DFT results

## LiPtGa2 intermetallic in Fm-3m, no. 225
DFT-LDA results
elastic modulus C44: 74.33 GPa
Poisson's ratio (Hill): 0.376

## MoTaW2 intermetallic in P4/mmm, no. 123
EAM (force field) results
elastic modulus C44: 128.2 GPa
Poisson's ratio (Hill): 0.299
isotropic aggregate V_P: 5.109 km s⁻¹
aggregate shear-wave velocity V_S: 2.734 km s⁻¹
θ_D from the mean sound velocity: 358.7 K

## Co2P in Fm-3m
optB86b-vdW results
elastic modulus C44: 93.05 GPa
Poisson's ratio (Hill): 0.288
isotropic aggregate V_P: 7.251 km s⁻¹
aggregate shear-wave velocity V_S: 3.955 km s⁻¹
θ_D from the mean sound velocity: 585.9 K

## ordered Ba0.5Ca0.5ZnGe in P-6m2, no. 187
MACE-MPA-0 (machine-learned potential) results
elastic modulus C44: 22.90 GPa

## NbTaC2 in P4/mmm, on the lattice of ZrTaC2
PET-OMAD-S (machine-learned potential) results
elastic modulus C44: 101.9 GPa
Poisson's ratio (Hill): 0.269
isotropic aggregate V_P: 6.124 km s⁻¹
aggregate shear-wave velocity V_S: 3.445 km s⁻¹
θ_D from the mean sound velocity: 502.6 K

## SnCSi14 in P-42m
DFT (PBEsol) results
elastic modulus C44: 71.13 GPa
Poisson's ratio (Hill): 0.253
Vickers hardness (empirical model): 8.635 GPa
isotropic aggregate V_P: 7.813 km s⁻¹
aggregate shear-wave velocity V_S: 4.494 km s⁻¹
θ_D from the mean sound velocity: 554.9 K

## ordered Ga0.25Sc0.75N in P4/mmm, no. 123
PET-OMat-S (machine-learned potential) results
elastic modulus C44: 145.9 GPa
Poisson's ratio (Hill): 0.213
isotropic aggregate V_P: 8.752 km s⁻¹
aggregate shear-wave velocity V_S: 5.286 km s⁻¹
θ_D from the mean sound velocity: 777.8 K

## CrCdTe2 in R3m
PET-OMat-S (machine-learned potential) results
elastic modulus C44: 7.42 GPa
Poisson's ratio (Hill): 0.399
isotropic aggregate V_P: 3.046 km s⁻¹
aggregate shear-wave velocity V_S: 1.247 km s⁻¹
θ_D from the mean sound velocity: 130.8 K

## BeHgZn6S8 (beryllium mercury zinc sulfide) in P3m1, no. 156
PET-MAD-S 1.6 (machine-learned potential) results
elastic modulus C44: 27.44 GPa
Poisson's ratio (Hill): 0.312
isotropic aggregate V_P: 5.056 km s⁻¹
aggregate shear-wave velocity V_S: 2.643 km s⁻¹
θ_D from the mean sound velocity: 326.1 K

## FeCo2Ni intermetallic in R-3m, no. 166
PET-OMat-S (machine-learned potential) results
elastic modulus C44: 40.83 GPa
Poisson's ratio (Hill): 0.328
isotropic aggregate V_P: 4.971 km s⁻¹
aggregate shear-wave velocity V_S: 2.514 km s⁻¹
θ_D from the mean sound velocity: 377.0 K

## CoNiGe4 (cobalt nickel germanide) in R-3m, no. 166
PET-OMat-S (machine-learned potential) results
elastic modulus C44: 37.41 GPa
Poisson's ratio (Hill): 0.377
isotropic aggregate V_P: 4.758 km s⁻¹
aggregate shear-wave velocity V_S: 2.118 km s⁻¹
θ_D from the mean sound velocity: 286.8 K

## Hf4TiCN4 in R3m, no. 160
SevenNet-l3i5 (machine-learned potential) results
elastic modulus C44: 146.6 GPa
Poisson's ratio (Hill): 0.285
isotropic aggregate V_P: 5.964 km s⁻¹
aggregate shear-wave velocity V_S: 3.271 km s⁻¹
θ_D from the mean sound velocity: 481.1 K
experiment: Hf4TiCN4 (alloy, Fm-3m): Poisson's ratio = 0.25 (sound velocity)

## In5AlP6 (indium aluminum phosphide) in P3m1, no. 156
GFN1-xTB (tight binding) results
elastic modulus C44: 20.75 GPa
Poisson's ratio (Hill): 0.329
Vickers hardness (empirical model): 3.952 GPa
isotropic aggregate V_P: 4.922 km s⁻¹
aggregate shear-wave velocity V_S: 2.485 km s⁻¹
θ_D from the mean sound velocity: 281.1 K

## Co6ZrNiGe5 (cobalt zirconium nickel germanide) in P-6m2, no. 187
PET-OMat-S (machine-learned potential) results
elastic modulus C44: 66.23 GPa

## AgLiTaNbO6 in R3, no. 146
SevenNet-l3i5 (machine-learned potential) results
elastic modulus C44: 24.06 GPa
Poisson's ratio (Hill): 0.342
isotropic aggregate V_P: 4.659 km s⁻¹
aggregate shear-wave velocity V_S: 2.281 km s⁻¹
θ_D from the mean sound velocity: 333.1 K

## Ga2PSb in P-4m2
PBE+D3(BJ) results
elastic modulus C44: 49.82 GPa

## ordered Hg0.5Zn0.5Te in P63mc, no. 186
DFT (PBEsol) results
elastic modulus C44: 15.36 GPa
Poisson's ratio (Hill): 0.331
isotropic aggregate V_P: 3.114 km s⁻¹
aggregate shear-wave velocity V_S: 1.566 km s⁻¹
θ_D from the mean sound velocity: 166.2 K

## ordered PbHf0.5Ti0.5O3 in Fm-3m, no. 225
PBE+U results
elastic modulus C44: 70.28 GPa

## BaPbO2 (barium lead oxide) in R-3m, no. 166
MACE-MPA-0 (machine-learned potential) results
elastic modulus C44: 3.09 GPa
Poisson's ratio (Hill): 0.398
isotropic aggregate V_P: 2.805 km s⁻¹
aggregate shear-wave velocity V_S: 1.154 km s⁻¹
θ_D from the mean sound velocity: 133.7 K

## Cd2ZnS2Se in P3m1, no. 156
Stillinger-Weber (force field) results
elastic modulus C44: 35.43 GPa
Poisson's ratio (Hill): 0.262
isotropic aggregate V_P: 4.838 km s⁻¹
aggregate shear-wave velocity V_S: 2.749 km s⁻¹
θ_D from the mean sound velocity: 315.4 K

## GaAlP2 in P-4m2
PET-OMAD-S+D3(BJ) (machine-learned potential) results
elastic modulus C44: 57.22 GPa

## ordered Cd0.5Zn0.5Se in P-4m2, no. 115
Stillinger-Weber (force field) results
elastic modulus C44: 30.73 GPa
Poisson's ratio (Hill): 0.287
isotropic aggregate V_P: 4.216 km s⁻¹
aggregate shear-wave velocity V_S: 2.304 km s⁻¹
θ_D from the mean sound velocity: 261.2 K

## PbGe3 in P3m1
PET-OMAD-S (machine-learned potential) results
elastic modulus C44: 12.75 GPa
Poisson's ratio (Hill): 0.325
isotropic aggregate V_P: 3.302 km s⁻¹
aggregate shear-wave velocity V_S: 1.683 km s⁻¹
θ_D from the mean sound velocity: 186.7 K

## ordered Cs3Cd0.5Zn0.5Br5 in I-42m, no. 121
PET-OMAD-S (machine-learned potential) results
elastic modulus C44: 9.05 GPa
Poisson's ratio (Hill): 0.264
isotropic aggregate V_P: 2.126 km s⁻¹
aggregate shear-wave velocity V_S: 1.203 km s⁻¹
θ_D from the mean sound velocity: 118.0 K

## ω-titanium
PET-OMat-S (machine-learned potential) results
elastic modulus C44: 49.07 GPa
Poisson's ratio (Hill): 0.252
isotropic aggregate V_P: 6.401 km s⁻¹
aggregate shear-wave velocity V_S: 3.685 km s⁻¹
θ_D from the mean sound velocity: 472.4 K
experiment: C44 = 70.5 GPa (300 K, measured polycrystal stiffness); Ti (P63/mmc): Poisson's ratio = 0.32 (polycrystal, 295 K), longitudinal speed of sound = 5.99 km/s (298 K), transverse speed of sound = 3.11 km/s (polycrystal, 293 K), Debye temperature = 420 K (low-temperature value)

## Zr2TiC (zirconium titanium carbide) in P63/mmc, no. 194
SevenNet-0 (machine-learned potential) results
elastic modulus C44: 15.93 GPa

## ordered GaTa0.5Nb0.5N2 in P-6m2, no. 187
PET-OMat-S (machine-learned potential) results
elastic modulus C44: 136.5 GPa

## Ga5P3As2 in R3m
PET-OMat-S (machine-learned potential) results
elastic modulus C44: 39.53 GPa
Poisson's ratio (Hill): 0.232
Vickers hardness (empirical model): 6.672 GPa
isotropic aggregate V_P: 5.327 km s⁻¹
aggregate shear-wave velocity V_S: 3.146 km s⁻¹
θ_D from the mean sound velocity: 370.4 K

## ordered In1.5Ga0.5S3 in R3, no. 146
PET-OMAD-S+D3(BJ) (machine-learned potential) results
elastic modulus C44: 21.81 GPa
Poisson's ratio (Hill): 0.354
isotropic aggregate V_P: 4.991 km s⁻¹
aggregate shear-wave velocity V_S: 2.371 km s⁻¹
θ_D from the mean sound velocity: 290.8 K

## L10 NiFe in P4/mmm
MEAM (force field) results
elastic modulus C44: 81.33 GPa
Poisson's ratio (Hill): 0.326
isotropic aggregate V_P: 5.761 km s⁻¹
aggregate shear-wave velocity V_S: 2.930 km s⁻¹
θ_D from the mean sound velocity: 432.9 K
experiment: NiFe (alloy, Fm-3m): Debye temperature = 419 K (from elastic constants, from low-temperature single-crystal elastic constants)

## ordered Zr0.8Hf0.2N in R-3m, no. 166
SevenNet-l3i5 (machine-learned potential) results
elastic modulus C44: 146.3 GPa
Poisson's ratio (Hill): 0.285
isotropic aggregate V_P: 6.986 km s⁻¹
aggregate shear-wave velocity V_S: 3.830 km s⁻¹
θ_D from the mean sound velocity: 552.8 K

## ZrTaCSi in R3m, no. 160
SevenNet-0 (machine-learned potential) results
elastic modulus C44: 88.05 GPa
Poisson's ratio (Hill): 0.323
isotropic aggregate V_P: 5.474 km s⁻¹
aggregate shear-wave velocity V_S: 2.799 km s⁻¹
θ_D from the mean sound velocity: 377.6 K